{"compound": "NbCr₃O₈", "space_group": "Pm", "method": "PET-OMat-S (machine-learned potential)", "remark": "without LO-TO splitting", "ω_max(Γ) [cm^-1]": 741}
{"compound": "La2ScAlO6", "space_group": "C2/m", "system": "+3% biaxial strain in the (100) plane, other dimensions held", "method": "DFT-PBEsol", "effective mass of electrons [m₀]": 0.94}
{"compound": "wurtzite MnN", "system": "(0001)-plane biaxial strain: +2%", "method": "DFT-PBEsol", "lattice parameter a [angstrom]": 2.972, "c [angstrom]": 5.052, "calculated density [g cm⁻³]": 5.926, "average distance from each atom to its closest neighbor [angstrom]": 1.830, "shortest center-to-vertex distance in the Mn coordination polyhedron [angstrom]": 1.830, "largest Mn–ligand distance in the first coordination shell [angstrom]": 1.852}
{"compound": "Li₄AgInGe₂", "space_group": "R-3m", "method": "DFT-PBE", "electronic density of states near the Fermi level (within about 0.2 eV) [states/eV per atom]": 0.315}
{"compound": "Ba₂SnTiO₆", "space_group": "P4/mmm", "system": "(001)-plane biaxial strain: +4.5%", "method": "DFT-PBE", "remark": "without LO-TO splitting", "ω_max(Γ) [cm^-1]": 719}
{"compound": "YGe₂TaO₆", "space_group": "Fm-3m", "method": "DFT-PBE", "remark": "doubtful", "directional harmonic mean hole mass ⟨1/mh*⟩⁻¹ [m₀]": 1.659}
{"compound": "FeTe", "system": "free-standing 2D crystal", "method": "DFT-PBE", "maximum local spin moment [μB]": 1.915}
{"compound": "Ge2SSe", "space_group": "P21/m", "system": "-2.4% uniaxial strain along [100], other dimensions held", "method": "GW (G₀W₀@PBE)", "calculated minimum direct band gap [eV]": 1.273, "measured": "unstrained Ge2SSe (alloy, Pnma): smallest direct gap 1.38 eV (polarised absorption and photoreflectance)"}
{"compound": "YFeTe₃", "space_group": "Pm-3m", "method": "AM05", "remark": "doubtful", "magnetic moment [μB per atom]": 0.6}
{"compound": "MgCaCl4", "system": "sheet", "method": "PBE+D3(BJ)", "conduction band minimum below the vacuum level [eV]": 3.0}
{"compound": "MgZnO2", "space_group": "R-3m", "method": "DFT-PBE", "energy difference ΔE with respect to the P4/mmm phase [meV/atom]": 2.00}
{"compound": "KLaNBr", "space_group": "R3m", "system": "+1.6% biaxial strain in the (11-20) plane", "method": "DFT-HSE06", "calculated minimum direct band gap [eV]": 3.662}
{"compound": "NaInGeF₆", "space_group": "F-43m", "method": "HSE06@PBE", "calculated E_gap [eV]": 5.1}
{"compound": "h-BN", "space_group": "P6₃/mmc", "method": "GW (G₀W₀@PBEsol)", "calculated E_gap [eV]": 5.1, "measured": "band gap 6.4 eV (hexagonal, approximate)"}
{"compound": "Pt3S2Se4", "space_group": "P-3m1", "method": "r2SCAN+rVV10", "remark": "doubtful", "electronic density of states near the Fermi level (within about 0.2 eV) [states/eV per atom]": 0.136}
{"compound": "LiBaP", "space_group": "P-62m", "system": "(0001)-plane biaxial strain: +2.4%", "method": "r2SCAN+SOC", "ΔE vs. the undeformed cell [meV/atom]": 5.097, "mean in-plane stress (negative in compression) [GPa]": 1.267}
{"compound": "InGa₂Bi₃", "space_group": "P3m1", "system": "(10-10)-plane biaxial strain: +0.75%", "method": "PET-OMAD-S (machine-learned potential)", "atomic volume [Å³ per atom]": 34}
{"compound": "TiSiC₂", "space_group": "P3m1", "system": "(0001)-plane biaxial strain: +1.5%", "method": "DFT-HSE06", "calculated minimum direct band gap [eV]": 2.257}
{"compound": "AsSbSTe₂", "system": "free-standing 2D crystal, in-plane εxx = εyy = +3%", "method": "AM05", "calculated minimum direct band gap [eV]": 0.899}
{"compound": "ScLaSi₂O₇", "space_group": "C2", "method": "DFT (LDA)", "remark": "doubtful", "directional harmonic mean hole mass ⟨1/mh*⟩⁻¹ [m₀]": 1.944}
{"compound": "MnMoN₂", "space_group": "P-6m2", "method": "PW91", "remark": "not the ground state; doubtful: it includes the strain energy of another functional's geometry", "heat of formation [eV per atom]": -0.5}
{"compound": "BaSi", "space_group": "Cmcm", "system": "-3% biaxial strain in the (001) plane", "method": "DFT-PBEsol", "atomic volume [Å³ per atom]": 29, "measured": "unstrained BaSi (Cmcm): volume 30.97 Å³/atom (diffraction)"}
{"compound": "ordered Sn₀.₇₅Si₀.₂₅", "space_group": "P3m1", "system": "ε_[0001] = -2.25%, uniaxial", "method": "DFT-PBE", "atomic volume [Å³ per atom]": 32}
{"compound": "CdHgSSe", "space_group": "P3m1", "system": "-1.6% uniaxial strain along [0001]", "method": "DFT-PBEsol", "remark": "without LO-TO splitting", "ω_max(Γ) [cm^-1]": 261}